UOS (P4/nmm) by r²SCAN => mass per unit volume 9.50 g/cm³, cohesive energy (E_coh) 6.55 eV atom⁻¹ [experimental value: density = 9.6 g/cm³ (X-ray)]
Cs2PdBr4 (P4_2/mnm), (101) face by r2SCAN+rVV10 => ionization potential 5.63 eV
ZrPdSb (Pnma) by r²SCAN => mass per unit volume 8.97 g/cm³, E_hull (compound itself excluded from the hull) 29 meV per atom, cohesive energy (E_coh) 4.92 eV atom⁻¹, N(EF) 0.41 per eV per atom
Cs3SbO4 (Pmmn) by r²SCAN => mass per unit volume 4.75 g/cm³, E_hull (compound itself excluded from the hull) 7 meV per atom, cohesive energy (E_coh) 3.70 eV atom⁻¹
YOCl (R-3m) by r2SCAN+D4 => V/N 19.4 Å³ per atom [experimental value: YOCl (P4/nmm): volume = 16.75 Å³/atom (diffraction)]
Mg3Al2O6 (C2/m), (10-1) face by r²SCAN => surface energy per unit area 1.12 J/m²
H in Pd (8 ppm vacancies, 135°C, +1.2 GPa) by PBE (remark: positive pressure is hydrostatic tension) => migration barrier ΔEm 0.241 eV, Eb of the trap 0.146 eV
TlSbSe2 (C2/m) by r2SCAN+rVV10 => V/N 28.2 Å³ per atom [experimental value: TlSbSe2 (Cmmm): volume = 28.21 Å³/atom (diffraction)]
YCoSi2 (Cmcm) by r²SCAN => net magnetic moment μ 0.00 Bohr magnetons per atom
MoO2Cl2 (Cc), (100) surface by r2SCAN+rVV10 => semilocal ionisation potential IP = E_vac − EV 8.28 eV, electron affinity (semilocal DFT) 5.90 eV
NaSb2F7 (C2) by r²SCAN => net magnetic moment μ 0.00 Bohr magnetons per atom
HoPdGe (Imm2) by r²SCAN => E_f -1.06 eV atom⁻¹